Computed values

r2SCAN meta-GGA gives the ordered Zr$_{0.2}$Ti$_{0.8}$N(001) surface [Immm] (thickness t = 15.3 Å) a work function φ of 2.92 eV.

When Nb2AlC (P63/mmc) is measured, a = 3.107, c = 13.888 Å (polycrystal, aluminium-poor samples) and the density is 6.44 g/cm³ (ceramic). DFT (PBE) gives Nb2AlC MAX phase [P63/mmc] a lattice parameter along the a axis of 3.117 angstrom, a c of 13.94 angstrom, a density ρ of 6.365 g/cm3, an average nearest-neighbour interatomic distance of 2.359 angstrom and a closest atom–atom distance of 2.187 angstrom.

revTPSS gives WMoGeSi3 [Cm] (remark: doubtful: it includes the strain energy of another functional's geometry) a formation energy of -0.48 eV atom⁻¹.

DFT-LDA gives tin substituting for antimony (SnSb) (site 1 of 2) in GeSb$_{2}$S$_{4}$ [R3m] (1 of 8 replaced) a substitutional energy of -0.51 eV.

PBE+D3(BJ) gives a two-dimensional (2D) nanosheet of niobium molybdenum selenide NbMoSe$_{4}$ [Pmmn] (2-layer stack) an average nearest-neighbour interatomic distance of 2.549 angstrom, a thickness t measured between outermost atomic centres of 9.703 angstrom and an average spacing between adjacent layers of 6.295 angstrom.

DFT (PBE) gives a two-dimensional (2D) nanosheet of 2H-WTe$_{2}$ [P6$_{3}$/mmc] (1-layer slab) a calculated lowest direct band-gap energy E$_{dir}$ of 1.106 eV.

In the lab, Si (Fd-3m) shows a volume of 20.02 Å³/atom (300 K, diffraction). RPBE predicts that diamond cubic Si [Fd$\bar{3}$m] has an average volume per atom of 21.0 Å³/atom.

DFT (PBE) predicts that the (11$\bar{2}$0) surface plane of silver indium telluride AgInTe$_{2}$ [R3m] (thickness t = 4.7 Å) has an EA of 3.90 eV.

PET-OMat-S+D3(BJ) (machine-learned potential) gives Ga$_{2}$AlAsSb$_{2}$ [Cmc2$_{1}$] a formation energy of -0.13 eV atom⁻¹.

r2SCAN meta-GGA predicts that a neutral vacancy on the indium sublattice (VIn) (site 1 of 2) in bixbyite In$_{2}$O$_{3}$ [Ia$\bar{3}$] (40-atom supercell) has a total magnetic moment per cell of 3 μB and a maximum spin magnetic moment on a single atom of 0.479 μB.

PET-OMat-S (machine-learned potential) predicts that the calcium vanadium arsenide CaV$_{2}$As$_{2}$ [P$\bar{3}$m1] has a formation energy of -0.56 eV atom⁻¹.

HSE06@PBE gives the (11$\bar{2}$0) surface plane of magnesium cadmium zinc oxide MgCdZnO$_{3}$ [P3m1] (thickness t = 6.7 Å) a calculated band gap of 2.76 eV.

DFT (PBE) predicts that ordered Sn$_{0.5}$Si$_{0.5}$O$_{2}$ [C2] has a CBM effective mass of 0.63 m_e.

SevenNet-l3i5 (machine-learned potential) gives the (11-20) surface of In5PAs4 [R3m] (4.3 Å film) a specific surface energy of 0.39 J/m^2.

DFT (PBE) gives gallium substituting for germanium (GaGe) (site 1 of 2) in ordered Ge$_{1.5}$Si$_{1.5}$N$_{4}$ [C2] (1 of 6 replaced) a substitutional energy of 0.70 eV.

MACE-MPA-0 (machine-learned potential) gives Cu2AlGaS4 [I-4] (remark: doubtful: the result may have an error that comes from the set-up or the analysis) a mixing energy relative to CuGaS$_{2}$ and CuAlS$_{2}$ in the I$\bar{4}$2d structure of -1.187 meV atom⁻¹.